Computed values

Q: What does HISS give for the (10-11) face of Y₃Se₂ [R-3c, no. 167] (8.5 Å film)?
A: The calculated electronic band gap is 0.0 eV.

Task: estimate the DFT (r2SCAN) result for the (100) surface of YRuO3 [Pnma] (5.8 Å film).
Answer: calculated electronic band gap 0.3 eV
In experiments on bulk YRuO3 (Pnma), the band gap is 0.07 eV (temperature dependence of resistivity).

Task: estimate the MS-PBEl result for Mg2LaAu4Zn [R-3m].
Answer: calculated electronic band gap 0.0 eV

Q: What does DFT-PBEsol give for Sr3InO [Pm-3m]?
A: The calculated electronic band gap is 0.0 eV.

Q: What does DFT (LDA) give for the (001) face of Mo₂V [I4/mmm, no. 139] (9.2 Å film)?
A: The calculated electronic band gap is 0.0 eV.

Task: estimate the hybrid DFT (HSE06) result for Al₄GaIn₃Sb₈ [Pm, no. 6].
Answer: calculated electronic band gap 0.9 eV

Task: estimate the rMS-RPBEl result for the (100) surface of LaPdAgSn2 [P4/nmm] (4.6 Å film).
Answer: calculated electronic band gap 0.0 eV

Q: What does rVV10 give for a sheet of PbCdBr2I2 [C2/m] (2 layers)?
A: The calculated electronic band gap is 2.3 eV.